formula & symmetry & system & functional & remark & result & expt. \\
\hline
NbNO & I41md & (110) surface, 7.0 Å film & HSE06@PBE & - & theoretical E_gap 3.33 eV & NbNO (P21/c): band gap = 2.1 eV (film) \\
Ge4SOSeTe & Pm & - & DFT-PBE & - & electron band mass 0.40 m_e & - \\
zincblende MgSe(110) slab & F-43m & slab thickness = 4.2 Å & vdW-DF & - & surface energy 0.49 J/m2 & - \\
monoclinic TiNbAl6(010) slab & C2/m & slab thickness = 7.7 Å & DFT-r2SCAN & - & workfunction 4.41 eV & - \\
orthorhombic NaCdSb(010) slab & Pnma & slab thickness = 7.1 Å & DFT-r2SCAN & - & ionisation energy 4.28 eV & - \\
Zr2GeSiO8 & I-4 & neutral Zr vacancy (site 1 of 2), 24-atom cell & DFT-r2SCAN & - & net spin magnetisation per cell 4 μ_B; largest atomic spin magnetic moment 0.551 μ_B & - \\
orthorhombic Li9Bi2Sb(001) slab & Immm & slab thickness = 14.0 Å & optB88-vdW & doubtful: it includes the strain energy of another functional's geometry & surface energy 0.65 J/m2 & - \\
TaVNbWO8 & Imm2 & - & DFT-PBEsol & - & average volume per atom 10.9 A^3/atom & - \\
trigonal TiMoSSe3 & P3m1 & Va_Ti^0 (next to 6 Se), 36-atom cell, μi = μi(pure element) & PET-MAD-S 1.6 (machine-learned potential) & doubtful: it includes the strain energy of another functional's geometry & formation enthalpy 5.12 eV & - \\
rhombohedral BaZrO2(11-20) slab & R3m & slab thickness = 7.5 Å & RPBE & - & workfunction 2.17 eV & - \\
monoclinic Mo3ReS5TeSe2 & Pm & - & PET-MAD-S 1.6 (machine-learned potential) & doubtful: it includes the strain energy of another functional's geometry & enthalpy of formation -0.67 eV per atom & - \\
WO3 & Pm-3m & neutral H interstitial, 32-atom cell & DFT-r2SCAN & - & net spin magnetisation per cell 1 μ_B; largest atomic spin magnetic moment 0.384 μ_B & - \\
cubic Co & Fd-3m & - & EAM (force field) & - & average volume per atom 12.2 A^3/atom & Co (Fm-3m): volume = 11.17 Å³/atom (diffraction) \\
tetragonal LiInTe2 & P4/mmm & - & DFT-PBEsol & doubtful & average DOS within approximately ±0.4 eV of the Fermi level 0.467 states/eV per atom & - \\
double perovskite Ba2ScNbO6 & Fm-3m & K substituting for Ba, 1 in 6 & WC & doubtful: it includes the strain energy of another functional's geometry & substitution energy E_sub 4.52 eV & - \\
cubic AlN(110) slab & F-43m & slab thickness = 9.3 Å & SCAN & doubtful: it includes the strain energy of another functional's geometry & surface energy 2.50 J/m2 & - \\
Hf3ZrS8 & P2/m & - & PBE+D3(BJ) & - & enthalpy of formation -1.70 eV per atom & - \\
monoclinic In4Al2Ga2S3Se5 & Pm & - & r2SCAN+rVV10 & - & enthalpy of mixing ΔH_mix from the Pm end members In4Ga4S3Se5 and In4Al4S3Se5 -13.65 meV/atom & - \\
PdSeS & Pca21 & (100) surface, 8.5 Å film & HSE03 & doubtful: the gap is so narrow that the bands may be crossed or inverted & theoretical E_gap 0.12 eV & bulk PdSeS (alloy, Pbca): band gap = 0.65 eV \\
trigonal NbSiC2 & P3m1 & Va_Si^0 (site 2 of 2), 32-atom host supercell & DFT-PBEsol & - & average outward relaxation of the first-neighbor shell around the defect 0.297 angstrom; maximum displacement of a host atom from its unrelaxed position 0.304 angstrom & - \\
trigonal CdHgS2 & P3m1 & - & HSE06@PBE & - & theoretical smallest direct gap 1.164 eV & - \\
NiZn & - & (110)-cut slab, with a thickness of about 8 Å & MS2 & - & workfunction 4.63 eV & - \\
BiSbSeTe2 & - & Cd_Bi in a sheet, 1 out of 4 & PBE+D3 & doubtful & net spin magnetisation per cell 0.005 μ_B; largest atomic spin magnetic moment 0.001 μ_B & - \\
monoclinic InGa5P6(010) slab & Cm & slab thickness = 5.8 Å & DFT-PBEsol & - & theoretical smallest direct gap 0.560 eV & - \\
hcp Y(0001) slab & - & slab thickness = 16.7 Å & SevenNet-0 (machine-learned potential) & - & surface energy 0.55 J/m2 & - \\
rhombohedral MgZnO2 & R-3m & Mg_Zn^0, 28-atom cell, μi = μi(pure element) & DFT-PBE & - & formation enthalpy -2.66 eV & - \\
monoclinic Si3GeC2(010) slab & Cc & slab thickness = 15.1 Å & PBE+D3(BJ) & - & workfunction 4.98 eV & - \\
Al4PAs3 & Cm & - & MACE-MPA-0 (machine-learned potential) & - & Voigt–Reuss–Hill shear modulus 37.10 GPa; VRH-averaged elastic modulus E 97.54 GPa & - \\
orthorhombic TlAg2I3 & Cmcm & Cl_I (2-fold site), 1 out of 12 & DFT-PBEsol & - & unit-cell edge length a 10.48 angstrom; lattice parameter b 14.04 angstrom; c-axis length 5.626 angstrom; average bond length at the dopant site (2 nearest neighbors) 2.528 angstrom; per-atom volume change ΔV/V0 -0.977 % & - \\
cubic CdSe & F-43m & Ag_Cd, 1 out of 16 & DFT-HSE06 & - & theoretical largest gap near EF 1.072 eV; largest atomic spin magnetic moment 0.099 μ_B & undoped CdSe (zincblende, F-43m): band gap = 1.7 eV (300 K) \\
tetragonal Sn3Ge & P-4m2 & Sn_i^0, (001) biaxial strain ε = -1.6%, 32-atom cell, Ge-rich limit & PET-MAD-S 1.6 (machine-learned potential) & - & formation enthalpy 2.11 eV & - \\
trigonal S & P3121 & +1.5% biaxial strain in the (0001) plane & DFT-r2SCAN & - & theoretical largest gap near EF 2.264 eV; theoretical E_gap (HOMO-LUMO) 2.264 eV & unstrained S (native sulfur, Fddd): band gap = 2.6 eV (approximate) \\